First-principles data

r²SCAN run on TlAgTa2O6 (Imm2) finished: average volume per atom = 14.7 Å3/atom
r²SCAN run on YIr4Cd (F-43m) finished: average volume per atom = 17.3 Å3/atom
r²SCAN+rVV10 run on K5Te3 (I4/m) finished: average volume per atom = 37.0 Å3/atom [expt.: volume 38.71 Å³/atom (diffraction)]
r²SCAN run on Pd7Be (R32) finished: average volume per atom = 14.2 Å3/atom
r²SCAN+rVV10 run on Sr3Ru(CN)4 (R3m) finished: average volume per atom = 17.9 Å3/atom
HSE06+D3 run on GaSe (P-3m1) finished: average volume per atom = 23.6 Å3/atom [expt.: GaSe (P63/mmc): volume 24.24 Å³/atom (diffraction)]
r²SCAN run on melilite-type Na2LiBe2F7 finished: average volume per atom = 11.3 Å3/atom [expt.: volume 11.63 Å³/atom (diffraction)]
LDA run on CuAl2 (copper dialuminide) (Pnma) finished: average volume per atom = 14.2 Å3/atom [expt.: CuAl2 (I4/mcm): volume 14.96 Å³/atom (diffraction)]
r²SCAN+rVV10 run on Cs2BiInBr6 (I4/m) finished: average volume per atom = 39.4 Å3/atom
r²SCAN run on KAsSe2 (C2/c) finished: average volume per atom = 32.2 Å3/atom [expt.: KAsSe2 (P1): volume 30.79 Å³/atom (diffraction)]
r²SCAN run on ordered Sc0.5Al0.5N (P3m1) finished: average volume per atom = 11.3 Å3/atom
r²SCAN run on Zr3S2 (R32) finished: average volume per atom = 20.2 Å3/atom
r²SCAN run on Li3Ge (R3m) finished: average volume per atom = 15.1 Å3/atom
r²SCAN+rVV10 run on KHoS2 (R-3m) finished: average volume per atom = 25.1 Å3/atom [expt.: volume 25.39 Å³/atom (303 K, diffraction)]
r²SCAN run on 2H-SiC (P63mc) finished: average volume per atom = 10.3 Å3/atom [expt.: volume 10.34 Å³/atom (diffraction)]
r²SCAN run on SrZn2Sb2 (P-3m1) finished: average volume per atom = 27.2 Å3/atom [expt.: volume 27.06 Å³/atom (diffraction)]